{"compound": "SbI3Br2Cl6", "space_group": "P-1", "system": "at 3 GPa", "method": "HSE06+D3(BJ)", "remark": "without LO-TO splitting", "ω_max(Γ) [cm^-1]": 390}
{"compound": "CaScAu₂Ga₂", "space_group": "P3̄m1, No. 164", "system": "on the lattice of SrScAu2Ga2", "method": "HSE06", "frequency of the lowest Γ-point optical mode (negative values denote imaginary frequencies) [cm^-1]": 58.36}
{"compound": "Ni₂CuIn₃", "space_group": "P3̄m1, No. 164", "method": "GGA-PBEsol", "ΔE_f [eV/atom]": -0.06}
{"compound": "Ti2VSi3", "space_group": "Amm2", "system": "+1.6% biaxial strain in the (100) plane", "method": "HSE06", "calculated band gap [eV]": 0.00}
{"compound": "Mg₂NiAu₃", "space_group": "R3̄m, No. 166", "method": "r²SCAN", "V/N [Å^3/atom]": 17.4}
{"compound": "Cu₂TiAs₂", "space_group": "P3̄m1, No. 164", "method": "MACE-MPA-0 (machine-learned potential)", "elastic stiffness coefficient c44 [GPa]": 38.37, "isotropic Poisson ratio (VRH)": 0.328, "longitudinal wave velocity of the polycrystalline aggregate [km s⁻¹]": 4.785, "transverse wave speed c_T in a polycrystalline solid [km s⁻¹]": 2.422, "Debye temperature Θ_D from the average sound velocity [K]": 318.9}
{"compound": "Ti₅Rh₃", "space_group": "P4/mmm, No. 123", "method": "vdW-DF2", "ΔE_f [eV/atom]": -0.64}
{"compound": "2H-WS2", "space_group": "P63/mmc", "system": "+2.25% shear strain between [11-20] and [0001]", "lab value": "WS2 (P63/mmc): highest zone-centre phonon = 438 cm⁻¹ (at 300 K, by infrared reflectance, on a pressed pellet)", "method": "GFN1-xTB (tight binding)", "remark": "doubtful: it relaxed to a cell whose proportions differ from the given one's by over 8%; without LO-TO splitting", "ω_max(Γ) [cm^-1]": 450}
{"compound": "WPt₂", "space_group": "Cmcm, No. 63", "method": "SevenNet-0 (machine-learned potential)", "ΔE_f [eV/atom]": -0.39}
{"compound": "LiSc₂NbO₆", "space_group": "R3, No. 146", "method": "MACE-MPA-0 (machine-learned potential)", "V/N [Å^3/atom]": 12.0}
{"compound": "AsOF", "space_group": "Pna21", "system": "+1% uniaxial strain along [001]", "method": "r²SCAN+D3(BJ)", "longest O bond length in the first coordination shell [angstrom]": 1.802, "mean ε_trans [%]": -0.250}
{"compound": "InGa₄P₂As₃", "space_group": "R3m, No. 160", "system": "-2.4% biaxial strain in the (0001) plane", "method": "r²SCAN", "energy difference ΔE with respect to the unstrained lattice [meV per atom]": 14.55, "mean in-plane normal stress in the tension-positive convention [GPa]": -4.426}
{"compound": "Sc₃CoRuNi", "space_group": "I4/mmm, No. 139", "method": "SevenNet-l3i5 (machine-learned potential)", "V/N [Å^3/atom]": 16.0}
{"compound": "MoPt4", "space_group": "I4/m", "system": "+1% biaxial strain in the (001) plane, other dimensions held", "method": "HSE06", "near-Fermi-level density of states (DOS, window half-width ≈ 0.2 eV) [states/eV per atom]": 0.656, "energy difference ΔE with respect to the unstrained lattice [meV per atom]": 5.768, "mean in-plane normal stress in the tension-positive convention [GPa]": 5.989}
{"compound": "In₂AsSb", "space_group": "P3m1, No. 156", "method": "PET-OMAD-S (machine-learned potential)", "V/N [Å^3/atom]": 31.4}
{"compound": "PdSe2", "space_group": "Pbca", "system": "+2% uniaxial strain along [100]", "method": "GGA-PBEsol", "longest Pd bond length in the first coordination shell [angstrom]": 2.612, "mean ε_trans [%]": -0.822}
{"compound": "TiV₂SiC₄", "space_group": "Pmm2, No. 25", "method": "r²SCAN-L", "near-Fermi-level density of states (DOS, window half-width ≈ 0.4 eV) [states/eV per atom]": 0.480, "ΔE_mix vs. Pmm2 TiSi₃C₄ and Pmm2 TiV₃C₄ [meV per atom]": 76.86}
{"compound": "Hf4PtZn", "space_group": "Cmmm", "method": "GGA-PBEsol", "frequency of the lowest Γ-point optical mode (negative values denote imaginary frequencies) [cm^-1]": 53.05}
{"compound": "Mo₄GeSi₇", "space_group": "Pmm2, No. 25", "method": "BEEF-vdW", "calculated band gap [eV]": 0.00}
{"compound": "Mg3Al3Sb3SO2", "space_group": "Cm", "system": "on the lattice of Cd3Al3Sb3SO2", "method": "r²SCAN+D3(BJ)", "calculated band gap [eV]": 0.31}
{"compound": "BeMg₂ZnS₄", "space_group": "P4̄2m, No. 111", "method": "GGA-PBEsol", "⟨ε_∞⟩": 4.917, "mean long-wavelength refractive index": 2.217, "birefringence (n_e − n_o)": -0.037}
{"compound": "Pb₂ZrTiO₆", "space_group": "Cm, No. 8", "system": "-4.5% biaxial strain in the (010) plane", "method": "r²SCAN", "remark": "without LO-TO splitting", "ω_max(Γ) [cm^-1]": 832}
{"compound": "PtSi2", "space_group": "Fm-3m", "system": "on the lattice of NiSi2", "method": "WC", "near-Fermi-level density of states (DOS, window half-width ≈ 0.2 eV) [states/eV per atom]": 0.275, "mean carrier speed at the Fermi energy [10⁵ m/s]": 5.773}
{"compound": "CaS₂", "space_group": "C2/c, No. 15", "method": "r²SCAN+D3(BJ)-ATM", "static dielectric constant ε_0": 10.7}